Computed values

At the the study of a defect (r²SCAN, against HSE06's band edges, with one trapped carrier's self-interaction removed) level, a Na atom occupying a Sr lattice site in Sr₂GaTaO₆ [I4/m, No. 87] shows a mid-gap defect formation energy in the most favourable chemical-potential limit of -0.33 eV.
According to r2SCAN, Sc₃Ti₅N₈ [R3̄m, No. 166] has a G-modulus of 193 GPa and an elastic modulus (E) of 466 GPa.
According to r²SCAN+rVV10, NaLa₂Ti₆Bi₁₀ [Fmmm, No. 69] has a heat of formation of -0.49 eV/atom.
According to r2SCAN, Fe2NiAl3 [P2/m] has a heat of formation of -0.35 eV/atom.
According to r2SCAN, Li₁₂Mg₃Hf₂Zr₇N₁₈ (001) [Cm, No. 8] (remark: may be polar) has a surface energy of 1.02 J m-2.
In experiments on MgSb2O6 (P42/mnm), the optical gap is 4.05 eV (the middle of three measurements from 3.86 to 4.3 eV, at an unstated temperature). At the HSE06 level, trirutile MgSb₂O₆ shows a theoretical E_gap of 3.20 eV.
At the HSE06 level, LuY2CuO6 [P-1] shows a theoretical E_gap of 2.05 eV.
According to r²SCAN+rVV10, Sr₈Bi₃AsTe₂ [C2, No. 5] has a total magnetic moment per atom of 0.00 μ_B/atom.
According to r2SCAN, Ba₇Sr₆Hg(O₂)₁₄ [P1̄, No. 2] has a G-modulus of 33 GPa and an elastic modulus (E) of 85 GPa.
According to r2SCAN, Al₃₅Si₂P₃₅ [P3m1, No. 156] has a total magnetic moment per atom of 0.00 μ_B/atom.
According to r²SCAN+D4, BiAl₂O₃F₃ [P6₃cm, No. 185] has a total magnetic moment per atom of 0.00 μ_B/atom.
At the r2SCAN level, HfSbN [R-3m] shows a volumetric mass density of 8.19 g/cm3, a formation energy ΔEcp relative to the most competing phases of 176 meV per atom, a cohesive energy of the solid of 5.67 eV/atom and an electronic density of states at the Fermi level N(EF) of 0.17 per eV per atom.